{"compound": "beta-germanium nitride", "system": "oxygen-on-nitrogen substitution (site 1 of 2), doped with 6.25% oxygen", "method": "PBEsol", "cell length a [Å]": 8.096, "c-axis length [Å]": 3.109, "average bond length at the dopant site (3 nearest neighbors) [Å]": 1.917, "ΔV_atom/V_atom [%]": 1.721}
{"compound": "Li₆CdTl₅", "space_group": "P3m1, trigonal", "method": "PBEsol", "cell length a [Å]": 4.795, "c-axis length [Å]": 12.15}
{"compound": "AgCuIn₄", "space_group": "I422, tetragonal", "method": "r2SCAN", "cell length a [Å]": 6.834, "c-axis length [Å]": 5.381, "crystallographic density D_x [g/cc]": 8.335, "⟨d_NN⟩ [Å]": 2.833, "closest atom–atom distance [Å]": 2.690}
{"compound": "Mo2S3Se", "space_group": "P2/m", "method": "PBE+D3(BJ)", "cell length a [Å]": 5.502, "lattice parameter b [Å]": 3.180, "c-axis length [Å]": 12.27, "crystallographic density D_x [g/cc]": 5.680, "⟨d_NN⟩ [Å]": 2.418, "lattice angle β of the conventional cell [degrees]": 90.49}
{"compound": "BiSbSeTe₂", "space_group": "R3m, rhombohedral", "method": "PBE+D3(BJ)", "cell length a [Å]": 4.243, "c-axis length [Å]": 29.39, "crystallographic density D_x [g/cc]": 7.229, "⟨d_NN⟩ [Å]": 3.017, "mean layer spacing [Å]": 9.796}
{"compound": "Cd₃ZnSe₄", "space_group": "P3m1, trigonal", "system": "aluminum-on-cadmium substitution (site 1 of 3), doped with 16.7% aluminum", "method": "PBEsol", "cell length a [Å]": 4.227, "c-axis length [Å]": 13.68, "average bond length at the dopant site (4 nearest neighbors) [Å]": 2.498, "ΔV_atom/V_atom [%]": -1.135}
{"compound": "GST124", "space_group": "R3m, rhombohedral", "system": "bismuth-on-tellurium substitution (next to 3 Sb), 1/16 substitution", "method": "rev-vdW-DF2", "cell length a [Å]": 4.264, "c-axis length [Å]": 41.37, "average bond length at the dopant site (3 nearest neighbors) [Å]": 3.034, "ΔV_atom/V_atom [%]": -0.448}
{"compound": "BaFe2P2O8", "space_group": "P-1", "method": "PBE", "cell length a [Å]": 4.834, "lattice parameter b [Å]": 4.843, "c-axis length [Å]": 8.461, "crystallographic density D_x [g/cc]": 4.401, "⟨d_NN⟩ [Å]": 1.736, "closest atom–atom distance [Å]": 1.532}
{"compound": "CoNiGeSi", "space_group": "Pmn21", "method": "PBEsol", "cell length a [Å]": 3.209, "lattice parameter b [Å]": 5.267, "c-axis length [Å]": 5.783}
{"compound": "D022 NbPd₃", "space_group": "I4/mmm, tetragonal", "expt.": "a = 3.87, c = 7.96 Å (diffraction)", "method": "PBEsol", "cell length a [Å]": 3.876, "c-axis length [Å]": 7.959, "crystallographic density D_x [g/cc]": 11.45, "⟨d_NN⟩ [Å]": 2.741, "closest atom–atom distance [Å]": 2.741}
{"compound": "In4AlSb5", "space_group": "R3m", "method": "PBEsol", "cell length a [Å]": 4.562, "c-axis length [Å]": 55.84, "crystallographic density D_x [g/cc]": 5.421, "⟨d_NN⟩ [Å]": 2.773, "closest atom–atom distance [Å]": 2.670}
{"compound": "Se₅S", "space_group": "P1, triclinic", "method": "rev-vdW-DF2", "remark": "doubtful", "cell length a [Å]": 4.105}
{"compound": "In2GaSb3", "space_group": "P3m1", "system": "Zn substituting for In (site 1 of 2), 1 in 8", "method": "PBEsol", "cell length a [Å]": 4.475, "c-axis length [Å]": 11.03, "average bond length at the dopant site (4 nearest neighbors) [Å]": 2.611, "ΔV_atom/V_atom [%]": -2.325}
{"compound": "cubic antiperovskite Ca₃GeO", "space_group": "Pm3̄m, cubic", "expt.": "a = 4.728 Å (diffraction)", "method": "PBE", "cell length a [Å]": 4.736, "crystallographic density D_x [g/cc]": 3.265, "⟨d_NN⟩ [Å]": 2.564, "average distance from O to its 6 nearest neighbors [Å]": 2.368}
{"compound": "B1 cadmium oxide", "system": "chromium-on-cadmium substitution, doped with 25% chromium", "method": "PBEsol", "cell length a [Å]": 4.615, "average bond length at the dopant site (6 nearest neighbors) [Å]": 2.308, "ΔV_atom/V_atom [%]": -4.482}
{"compound": "PdSeS", "space_group": "P2₁/c, monoclinic", "method": "PBEsol", "cell length a [Å]": 5.609, "lattice parameter b [Å]": 5.700, "crystallographic density D_x [g/cc]": 6.111, "⟨d_NN⟩ [Å]": 2.283, "lattice angle β of the conventional cell [degrees]": 91.27, "closest atom–atom distance [Å]": 2.113}